Calculated properties

According to PET-OMAD-S (machine-learned potential), YGa2 (P6/mmm) (+3.6% biaxial strain in the (0001) plane, other dimensions held) (remark: without LO-TO splitting) has a maximum zone-center phonon frequency (no LO-TO splitting) of 234 cm^-1. According to DFT (PBEsol), ordered Na$_{0.25}$Li$_{0.75}$Cl (Pm$\bar{3}$m) has a formation energy per atom of -1.83 eV per atom. According to hybrid DFT (HSE06), wurtzite AlN (P63mc) (+2% biaxial strain in the (0001) plane, other dimensions held) has a theoretical band gap of 5.01 eV. In the lab, unstrained AlN (adamantine, P63mc) shows a band gap of 6.2 eV (300 K). At the PET-OMAD-S (machine-learned potential) level, ordered Cd$_{0.5}$Hg$_{0.5}$Te (P$\bar{4}$m2) shows a B$_0$ of 39 GPa. According to DFT (PBE), CaF2-type CoSi$_2$ (at 8 GPa) has a V/N of 12.3 Å3/atom. In experiments on CoSi2 (Fm-3m) at ambient pressure, the volume is 12.87 Å³/atom (diffraction). At the DFT (LDA) level, fcc Ca (Fm-3m) shows a V/N of 38.2 Å3/atom. In the lab, it shows a volume of 43.93 Å³/atom (298 K, diffraction). According to AM05, half-Heusler CoSbTi has a V/N of 16.4 Å3/atom. According to DFT (PBEsol), rutile O$_2$Ru has a lattice constant a of 4.466 Å, a cell length c of 3.094 Å, a mass density of 7.160 g/cm³, an average nearest-neighbor distance of 1.934 Å and a mean bond length at the Ru site for 6-fold coordination of 1.960 Å. Experiment gives O2Ru (P42/mnm) a = 4.52, c = 3.12 Å (C4 (rutile) type) and a density of 6.97 g/cm³ (rutile). According to PBEsol on HSE06 bands + spin-orbit coupling, 3C-CSi (F$\bar{4}$3m) has a directionally averaged electron mobility at room temperature of 2051 cm² V⁻¹ s⁻¹, an electron mobility μ$_e$ in the loading direction at room temperature of 2051 cm² V⁻¹ s⁻¹, an electron mobility μ$_e$ at room temperature averaged over directions normal to the stress axis of 2051 cm² V⁻¹ s⁻¹, a μ$_h$ (300 K, directional average) of 167.9 cm² V⁻¹ s⁻¹, a hole mobility along the stress direction at room temperature of 167.9 cm² V⁻¹ s⁻¹ and an average hole mobility perpendicular to the stress at room temperature of 167.9 cm² V⁻¹ s⁻¹. Experimentally, CSi (F-43m) has an electron mobility of 950 cm²/(V s) (zincblende, 298 K) and a hole mobility of 0.004 m²/(V s) (3C, 300 K). According to DFT (PBEsol), Al$_3$NP$_2$ (P3m1) (-0.8% biaxial strain in the (11-20) plane) (remark: without LO-TO splitting) has a maximum zone-center phonon frequency (no LO-TO splitting) of 677 cm^-1. At the revPBE level, AlN$_3$Sc$_2$ (I4/mmm) (+4.5% uniaxial strain along [001]) shows a V/N of 11.1 Å3/atom. According to GFN1-xTB (tight binding), ordered Sn$_{0.125}$Si$_{0.875}$ (I$\bar{4}$2m) has a V/N of 22.9 Å3/atom.